First-principles data

HgCd3Te4 [Cm, no. 8]; PET-OMat-S (machine-learned potential); atomic volume 37 Å3/atom
IrTiSi2 [P21/m, no. 11]; r²SCAN (remark: doubtful: it includes the strain energy of another functional's geometry); ΔE_f -0.6 eV/atom
TiGeC2 [P63mc, no. 186]; PBE+rVV10L; theoretical widest DOS gap near the Fermi level E_F 1.198 eV; theoretical energy separation between the highest filled and lowest empty states 1.198 eV
RbAlO2 [Pna21]; MACE-MPA-0 (machine-learned potential); atomic volume 16 Å3/atom [measured: RbAlO2 (Fd-3m): volume = 15.47 Å³/atom (diffraction)]
VWS2Te2 [P3m1, no. 156]; LDA; N(E) within ~0.4 eV of E_F 0.409 states/eV per atom; spin polarization P close to the Fermi level -16.87 %; largest atomic spin magnetic moment 0.552 Bohr magnetons
SnGe3SSe3 [R3m, no. 160], two-dimensional crystal, thickness of 2 layers; r2SCAN+rVV10 (remark: doubtful); workfunction 5.7 eV
TaMoN2 [P-3m1], (10-10) surface, 9.9 Å film; PBE; N(E) within ~0.2 eV of E_F 0.403 states/eV per atom
TiGeO4 [Cmmm, no. 65]; rigid-ion Morse (force field); atomic volume 10 Å3/atom
WVO4 [Cmmm], (010) surface, 3.4 Å film; PBE; average nearest-neighbor distance ⟨d_NN⟩ 1.941 Å; vertical distance between the film's topmost and bottommost nuclei 2.605 Å; shortest nearest-neighbor distance 1.933 Å
RbF [Fm-3m, no. 225], (001)-oriented surface, t_film = 5.5 Å; HSE06@PBE; theoretical E_gap 6.7 eV [measured: bulk RbF (Fm-3m): band gap = 10.4 eV]
HfN [P63/mmc], under -3% of biaxial strain in the (0001) plane; PBE; N(E) within ~0.4 eV of E_F 0.273 states/eV per atom
orthorhombic SiS2, substitutional arsenic on the sulfur site, 1/24 substitution; MACE-MPA-0+D3(BJ) (machine-learned potential); substitution energy 1.9 eV
Mo2WSi6 [C222, no. 21], neutral vacancy on the tungsten sublattice, 36 atoms per supercell, pure elements as reference; r²SCAN; formation enthalpy 2.7 eV
Ga4InP3As2 [R3m, no. 160], (11-20)-oriented surface, t_film = 4.0 Å; PBE; ionization energy 5.4 eV
MoNiSi [F-43m]; r²SCAN; net spin moment 0.6 μB per atom
TlLi3Te3 [Pm-3m, no. 221]; PBE; compression modulus 27 GPa
Cd5SSe2Te2 [R3m, no. 160], (11-20)-oriented surface, t_film = 4.5 Å; PBE+D3 (remark: doubtful: it includes the strain energy of another functional's geometry); specific surface energy 0.3 J m⁻²
C49 TiSi2, (100)-oriented surface, t_film = 5.3 Å; PBEsol; N(E) within ~0.2 eV of E_F 0.821 states/eV per atom
wurtzite InSb [P63mc], (11-20) surface, 9.2 Å film; PBEsol; E_vac − E_CBM 3.8 eV [measured: InSb (zincblende, F-43m): electron affinity = 4.6 eV (300 K)]
ZnMg2SSe2 [I-4m2, no. 119]; HSE06@PBE; theoretical widest DOS gap near the Fermi level E_F 3.110 eV; theoretical energy separation between the highest filled and lowest empty states 3.110 eV
VPBr [P63mc, no. 186], substitutional selenium on the bromine site, 1/8 substitution; r2SCAN+rVV10; N(E) within ~0.4 eV of E_F 0.419 states/eV per atom; spin polarization P close to the Fermi level 2.60 %; total spin magnetic moment of the cell 5.991 Bohr magnetons; largest atomic spin magnetic moment 0.766 Bohr magnetons
hexagonal-diamond Ge [P63/mmc], neutral Ge vacancy, 48-atom cell, from the pure elements; r²SCAN (remark: doubtful: it includes the strain energy of another functional's geometry); formation enthalpy 2.8 eV [measured: Ge (Fd-3m): vacancy formation energy = 2 eV (from quenched-in acceptor attributed to vacancy, quenching)]
TlSe [I4/mcm, no. 140], (101)-oriented surface, t_film = 10.3 Å; PBE; ionization energy 4.9 eV
In2SeS, neutral vacancy on the sulfur sublattice in a sheet, 36 atoms per supercell, pure elements as reference; PBEsol; formation enthalpy 2.4 eV